Computed values

Within r²SCAN+U+rVV10, CsMnF₄ (space group P4/mbm) is found to have a mean atomic volume of 16.6 Å³/atom. Measurements on CsMnF4 (P4/nmm) find a volume of 16.66 Å³/atom (diffraction).
Within r²SCAN+D4, Bi2SeS2 (space group P3m1) is found to have a mean atomic volume of 27.7 Å³/atom.
Sm₄MgNi₂B₆ (space group R3̄m) was studied in r2SCAN (remark: 4f moments left out), where its total magnetic moment per atom equals 0.00 μB per atom.
Within r2SCAN, Ba₂RhO₄ (space group I4/mmm) (remark: the magnetic order is undecided) is found to have a maximum local magnetic moment of 0.59 μ_B, a spontaneous magnetization of 0.12 T, an abs(P(E_F)) of 85 % and a ferromagnetic stabilization energy relative to the lowest competing magnetic order of 0.0 meV per magnetic atom.
Within GW (G₀W₀@HSE06), Li₅AuAs₂ (space group Pmma) (start: HSE06) is found to have a computed band-gap energy of 0.45 eV.
GdIrSi₃ (space group I4mm) was studied in r2SCAN, where its total magnetic moment per atom equals 0.00 μB per atom.
PbSnF₄ (space group P2₁/m) was studied in r2SCAN, where its total magnetic moment per atom equals 0.00 μB per atom.
Within r²SCAN+rVV10, PbCdTe₂ (space group P2₁2₁2₁) is found to have a total magnetic moment per atom of 0.00 μB per atom.